Computed values

Formula, Space group, Functional, Volume [Å³ per atom], lab value
CaZn2P2 (calcium zinc phosphide), P-3m1, vdW-DF2, 20.9, volume = 19.31 Å³/atom (diffraction)